DFT results

crystal, space group, method, remark, highest zone-center phonon frequency [cm-1], expt.
orthorhombic AgC₄N₃, "Ima2, orthorhombic", r²SCAN, without LO-TO splitting, 2304, -
tetragonal KLiTe (potassium lithium telluride), "P4/nmm, tetragonal", r²SCAN+rVV10, without LO-TO splitting, 337, -
trigonal Cl₂O₆V₂Zr, "P3̄m1, trigonal", r²SCAN, without LO-TO splitting, 1009, -
monoclinic AuHS, "C2/m, monoclinic", r²SCAN+D4, without LO-TO splitting, 2588, -
spinel In₂MgSe₄, -, r²SCAN+rVV10, without LO-TO splitting, 267, -
orthorhombic As₄Ge₃Se₄Si, "Pnn2, orthorhombic", r²SCAN+rVV10, without LO-TO splitting, 440, -
Th(UO2)6(SO4)8, Fm-3, r²SCAN, without LO-TO splitting, 1263, -
monoclinic LiAuS₂ (lithium gold sulfide), "C2/m, monoclinic", r²SCAN, without LO-TO splitting, 359, -
orthorhombic ClFSr, "Pnma, orthorhombic", r²SCAN, without LO-TO splitting, 304, -
rhombohedral AsF₆K, "R3̄, rhombohedral", r²SCAN+rVV10, without LO-TO splitting, 681, "highest zone-centre phonon 703 cm⁻¹ (powder, infrared absorption)"
orthorhombic C₂Cs₂N₇Na₃, "Fmm2, orthorhombic", GGA-PBEsol, without LO-TO splitting, 2139, -
La2MoO6, I-42m, r²SCAN+D4, without LO-TO splitting, 958, -
orthorhombic GeO₄Th, "Cmcm, orthorhombic", r²SCAN, without LO-TO splitting, 810, -
CaMg2GaN3, R3m, r²SCAN, without LO-TO splitting, 634, -
monoclinic HgAlS₂ (mercury aluminum sulfide), "C2/m, monoclinic", r²SCAN+rVV10, without LO-TO splitting, 512, -
tetragonal AlNaS₄Si, "I4̄, tetragonal", r²SCAN, without LO-TO splitting, 586, -
orthorhombic CuAuI₂ (copper gold iodide), "Cccm, orthorhombic", r²SCAN+rVV10, without LO-TO splitting, 208, -
trigonal LiRhSe₂ (lithium rhodium selenide), "P3̄m1, trigonal", r²SCAN, without LO-TO splitting, 274, -
tetragonal B₃Be₂O₂₄P₇, "P4̄, tetragonal", r²SCAN+rVV10, without LO-TO splitting, 1342, -
cubic AsMg₆N₂Sb, "Fm3̄m, cubic", r²SCAN, without LO-TO splitting, 506, -
tetragonal NaLi₂Sb (sodium lithium antimonide), "I4̄m2, tetragonal", r²SCAN, without LO-TO splitting, 357, -
trigonal PbSb₂Te₄, "P3̄m1, trigonal", r²SCAN+rVV10, without LO-TO splitting, 170, -
KAlF4, P4/mbm, r²SCAN+rVV10, without LO-TO splitting, 670, -
rhombohedral I₂SeSn₂, "R3̄m, rhombohedral", r²SCAN+rVV10, without LO-TO splitting, 150, -